With HSE06, corrected for spin-orbit coupling, we obtain for Ca1 I2 (space group P-3m1, #164) a theoretical Eg of 4.7 eV. In experiments on it, the band gap is 6.0 eV.
Calculations on F1 O5 Pb1 Se1 V1 (space group Pbca, #61) with revPBE yield a unit-cell parameter a of 8.502 Å, a b lattice parameter of 13.915 Å and a c lattice constant of 10.240 Å. In experiments on F1 O5 Pb1 Se1 V1 (Pbca), a = 8.147, b = 13.026, c = 9.812 Å (293 K, diffraction, on the paper's own axes).
Calculations on Si2 U1 (space group I41/amd, #141) with rVV10 yield a volume of 18 Å³ per atom. Experiment gives it a volume of 18.14 Å³/atom (diffraction).
With diffusion Monte Carlo, we obtain for rock salt BaO (space group Fm-3m, #225) (on the r2SCAN structure) an atomization energy per atom of 5.04 eV/atom. When BaO (Fm-3m) is measured, the cohesive energy is 235 kcal/mol (six-coordinate structure).
With RPA, we obtain for inverse Heusler Fe2CoGa (on the r2SCAN structure) (remark: from ferromagnetic hcp Co) a formation enthalpy of -0.2 eV/atom.
Calculations on rock-salt YbS (space group Fm-3m) with vdW-DF-cx (remark: the same as without the splitting, since it is a metal in vdW-DF-cx) yield a highest zone-center phonon frequency with LO-TO splitting of 240 cm-1. When YbS (Fm-3m) is measured, the zone-centre LO phonon is 272 cm⁻¹ (300 K).
With B3LYP, we obtain for cotunnite (PbCl2) (space group Pnma) a unit-cell parameter a of 7.973 Å, a b lattice parameter of 4.596 Å and a c lattice constant of 9.936 Å. Experiment gives it a = 7.605 Å (compiled crystal data, on the paper's own axes).
Calculations on wurtzite CdS (space group P63mc, #186) with BLYP yield a formation enthalpy of -0.7 eV/atom. Experimentally, it has a formation enthalpy of -144 kJ/mol, or -0.746 eV/atom (298 K).